DFT results

According to PBEsol, rock-salt LaSb (Fm-3m) (+1% biaxial strain in the (001) plane) has a volume of 34.9 Å³ per atom. As measured, unstrained LaSb (Fm-3m) has a volume of 33.93 Å³/atom (diffraction).
At the PBE level, Hf3VSi8 (C222, orthorhombic) shows a volume of 15.4 Å³ per atom.
According to PBEsol, sillimanite (Al2SiO5) (Pnma) (+1% uniaxial strain along [001]) has a unit cell dimension a of 7.662 Å, a cell parameter along the b axis of 5.783 Å, a c-axis length of 7.593 Å, a crystallographic density D_x of 3.199 g cm⁻³, a mean NN distance of 1.687 Å and a shortest Si–X distance (X in the first shell) of 1.590 Å. Experiment gives Al2SiO5 (Pnma) a = 7.673, b = 5.768, c = 7.484 Å (single crystal, single-crystal X-ray diffraction, on the paper's own axes). Experiment gives unstrained Al2SiO5 (sillimanite, Pnma) a density of 3.2 g/cm³ (approximate).
According to PBE, PdNi5Sn2 (Pmm2) (on the lattice of PdAg5Sn2) has a mean NN distance of 2.599 Å and an average distance from the Ni site to its 12 nearest neighbors of 2.958 Å.